Computed values

Formula  Symmetry  System  Method  Remark  Result  experiment
hexagonal GeO2  -  substitutional Y on the Ge site, net spin 2 μB at charge +1 and 1 μB at charge 0  HISS  it has rearranged away from the named sites; the same atoms are lower as another defect; the spin is unsure; one vibration describes it poorly; such values missed their lab check  Huang-Rhys parameter for charge state +1, from the relaxed geometry of charge state 0 81; ħω_eff, charge state q = +1, along the +1/0 configuration coordinate 16 meV; Huang-Rhys parameter for charge state 0, from the relaxed geometry of charge state +1 99; ħω_eff, charge state q = 0, along the +1/0 configuration coordinate 18 meV; emission linewidth at 0 K for electron capture by the +1 charge state 0.45 eV  -
cubic In2O3  -  C–F complex (C_{O}–F_{O}), charge +1, C1 symmetry, atom: the defect's C, with 1 O and 3 In as neighbours  r2SCAN  -  highest single-atom vibrational wavenumber with all other atoms frozen 672 cm-1; Einstein wavenumber along the intermediate principal axis (all other atoms fixed) 563 cm-1; lowest principal Einstein frequency of the atom with the rest of the lattice held fixed 483 cm-1  -
reaction Ni(CH2CHCH2)(Cp)* + O* → Ni(CH2CHCH2)* + cyclo[CH(O)CHCHCHCH]* on Ni(111)  -  -  r²SCAN+rVV10//rev-vdW-DF2  this method puts whole depositions too far uphill  reaction energy with each species adsorbed separately -0.42 eV  -
the reaction O2* → 2 O* on Ru(10-15) precovered with 1.2 dmpd per nm²  -  1.69 nm² cell, dmpd: 2,4-dimethylpentadienyl  r²SCAN+rVV10//rev-vdW-DF2  the same calculation in rev-vdW-DF2 missed its lab check on clean surfaces' barriers; the clean surface's value is doubtful; the clean surface's cell may differ in width  ΔE_a,app (covered − clean), with gas-phase reference states 0.01 eV  -
alpha-GaN  -  Ca–Mg complex (Ca_{Ga}–Mg_{Ga}), charge -1, spin 1/2, about Cs symmetry, nucleus: Ca with 4 N at 2.21 to 2.26 Å, part of the defect, 2.23 Å from the atom with the most spin  DD-PBE0 on HSE06 geometries  the isotropic part lacks core polarization  ⁴³Ca Fermi contact coupling -17.5 MHz; anisotropic ⁴³Ca hyperfine constant b (A∥ = a + 2b) -7.39 MHz  -
OH-terminated β-Ga2O3(010) with 5.8 terminal and 5.8 bridging hydroxyls per nm²  -  O atom (bonded to O and Ga of the surface; accepting an H bond from O) of reacted atomic O (turned into HO2 (with OH from the slab, on Ga)), coverage 0.73 per nm²  HSE06 ΔSCF on r²SCAN+rVV10 geometries  not checked against measurements; other products may be lower; less sure, as electrons probably drifted into a level that the hole pulls down  ΔBE(O 1s) vs. gas-phase H2O (reference O bonded to 2 H) -2.38 eV  -
alpha-Al2O3  R-3c  Ga on Al's site next to Mg on Al's site, charge +1, spin 1, about C1 symmetry, nucleus: O with 3 Al at 1.86 to 2.04 Å, 6.17 Å from the atom with the most spin  r²SCAN on HSE06 geometries  in a test radical the isotropic part was over 25% off the all-electron value  ¹⁷O isotropic hyperfine coupling constant -36.0 MHz; anisotropic ¹⁷O hyperfine coupling constant b (A∥ = a + 2b) -43.9 MHz  -
amorphous multicomponent oxide with In, Ga and Zn cations in a mole ratio of 4:1:1  -  O atom (bonded to 2 In and 2 Ga at 1.84 to 2.48 Å), defect-free, quenched sample 7  r²SCAN with semicore states  such values missed their lab check; a learned potential made the glass  nuclear quadrupole coupling constant C_Q of ¹⁷O -3.81 MHz  -
reactant complex of the gas-phase abstraction Ru(CH2CHCH2)2(cod) + OH → Ru(cyclo[CH2CH2CHCHCH2CHCHCH])(CH2CHCH2)2 + H2O  -  doublet; cod: 1,5-cyclooctadiene  PBE0-D3(BJ)//ωB97X-D3(BJ)  not checked against measurements  relative enthalpy at 298 K (vs. separated reactants) -3.6 kJ mol⁻¹  -
reaction Al(Me-amd)(CH3)2* → Al(Me-amd)(CH3)* + CH3* on Al-terminated NiAl(100)  -  Me-amd: N,N'-dimethylacetamidinate  rev-vdW-DF2  this method missed its lab check; close to its periodic image, so may depend on the cell's size  forward activation barrier from the adsorbed reactant 0.51 eV; transition-state energy referenced to the vapor-phase reactant -2.56 eV  -
SiH2CH3 adsorbed on the silicon-terminated (112) face of tetragonal MoSi2 already covered with 6.5 bromine atoms per square nanometer  -  1.24 nm² cell  RPBE//rev-vdW-DF2  the same calculation in rev-vdW-DF2 missed its lab check on clean surfaces; the surface itself rearranges; the layer rearranges into a higher form than its reference, and a lower one may exist; the layer has a lower arrangement that the search missed  energy of formation from CH4(g), SiH4(g) and H2(g) 1.28 eV; ΔE_ads relative to the clean surface (positive = weaker adsorption) 1.44 eV  -
surface reaction SiClF_ads → SiF_ads + Cl_ads on CoSi2(110), Co/Si termination  -  -  harmonic transition-state theory on RPBE//rev-vdW-DF2  -  lg(k_fwd/s⁻¹) at 200 °C 8.7; lg(k_fwd/s⁻¹) at 300 °C 9.4; lg(k_fwd/s⁻¹) at 400 °C 9.9; log10(k_rev/s⁻¹) at 300 °C, per site at unit coverages 6.7  -
Nb3Al  Pm-3n  free-standing wire, 0.46 nm across and running along [110],, 7 atoms per repeat, as Al2Nb5  r2SCAN  magnetic here, unlike the bulk, perhaps spuriously  computed bandgap 0.22 eV  undoped Nb3Al (Pm-3n): band gap 0 eV (a metal, no gap)
the aqueous cleavage of the Si-N bond of Si(NH2)2(OH)-NHSiH3 (a cluster model of silicon nitride) by H3PO4  -  3 further explicit waters, etchant at 1 mol/L, a second alternative to the lowest path found, associative path  r²SCAN-D4/SMD//B3LYP-D4  this method missed its lab check; ωB97M-V's Si-N barriers are far below those from measured etch rates  ΔG‡ at 25 °C (maximum rise in G from the reactants or any prior minimum) 47.5 kJ mol⁻¹  -
gaseous TaI3  -  name: tantalum triiodide  binary-encounter-Bethe (BEB) theory on G0W0 levels//ωB97X-D3(BJ)  not checked against measurements; a ground state's spin is unsure  electron-impact total ionization cross section (TICS) at 50 eV 22.2 Å²; electron-impact total ionization cross section (TICS) at 70 eV 21.7 Å²; electron-impact total ionization cross section (TICS) at 100 eV 19.8 Å²; electron-impact total ionization cross section (TICS) at 200 eV 14.4 Å²; electron-impact total ionization cross section (TICS) at 500 eV 7.90 Å²; electron-impact total ionization cross section (TICS) at 1000 eV 4.66 Å²  -
wet-etch step in which aqueous OH⁻ breaks the Si-O bond of the SiO2 cluster model SiF3-OSi(OH)3  -  2 further explicit waters, etchant at 1 mol/L, associative path  DLPNO-CCSD(T)/CBS//B3LYP-D4 plus ωB97M-V/SMD solvation  this method missed its lab check; in ωB97M-V/SMD it lies below a neighboring minimum, so is no barrier from that side  Gibbs free energy change ΔG on going from the separated reactants to the second TS (Si–O bond formation) at 25 °C -56.5 kJ mol⁻¹  -
TiSi  Pnma  Cd diffusion via vacancies, on Si's site, paired with a vacancy of Si, axes b < c < a  optB86b-vdW on r²SCAN geometries  not checked against measurements  vacancy–solute binding energy, positive for attraction 0.13 eV  -
gaseous NbF4(NEtMe)  -  name: (ethylmethylamido)tetrafluoroniobium  PBE0-D3(BJ)//ωB97X-D3(BJ)  not checked against measurements  VIE 9.80 eV; E(neutral) − E(anion) with both at the neutral equilibrium geometry 0.69 eV; adiabatic electron affinity E_ea 1.53 eV; vertical photodetachment energy of the anion 2.10 eV  -
SiH2I adsorbed on Si-terminated Mo3Si(110) precovered with 3.7 N(CH3)2 per nm²  -  1.35 nm² cell  optB88-vdW//rev-vdW-DF2  the same calculation in rev-vdW-DF2 missed its lab check on clean surfaces; the search may have missed a lower arrangement of the layer  energy of formation from SiH4(g), HI(g) and H2(g) -1.82 eV  -
Ni/2H-WS2 (adatom on a free-standing monolayer, ε_xx = ε_yy = +2%)  -  -  rev-vdW-DF2  not checked against measurements  binding energy of the free neutral atom to the sheet (positive if bound) 3.24 eV  -
the gas-phase protolysis Ta(OH)Cl4 + H2O → Ta(OH)2Cl3 + HCl  -  -  r²SCAN-D4//ωB97X-D3(BJ)  the same calculation in ωB97M-V missed its lab check on activation energies; the saddle lies below the separated products  enthalpy of activation at 298 K (singlet pathway, from separated reactants) -9.3 kJ mol⁻¹  -
substitutional Nb replacing one Ti atom at a depth of 0.2 Å beneath the TiN(100) surface  -  -  RPBE on rescaled rev-vdW-DF2 geometries  the same calculation in rev-vdW-DF2 missed its lab check on pure metals  substitution energy E_sub (Nb on the Ti site, elemental solid reference states) 1.22 eV  -
Si(100)-(2×1) slab with one NH2 at the same end of every dimer in a row and one H at the opposite end  -  O atom (in C5H2F6O2; bonded to C, and to Si of the surface; accepting an H bond from O) of reacted hexafluoroacetylacetone (enol) (inserted into a surface Si-Si bond), coverage 0.85 per nm²  r²SCAN ΔSCF on r²SCAN+rVV10 geometries  its lab check passed, but had no case like this; other products may be lower  O 1s core-level binding energy (CLBE, from the surface's pre-adsorption vacuum level, aligned to one measured peak) 536.41 eV  -
NH2/NH-terminated β-Si3N4(0001) (6.0 NH2 nm⁻², 6.0 NH nm⁻²)  -  band of the bend of NH bonded to two Si (the highest in wavenumber of 3 such; one mode per cell) at the reacting site after the step N-H* + Si(nPr)Cl3 → N-Si(nPr)Cl2* + HCl, 1.5 nm² cell  rev-vdW-DF2  not checked against measurements; the product may have lower forms  out-of-plane IR intensity per cell 82 km/mol  -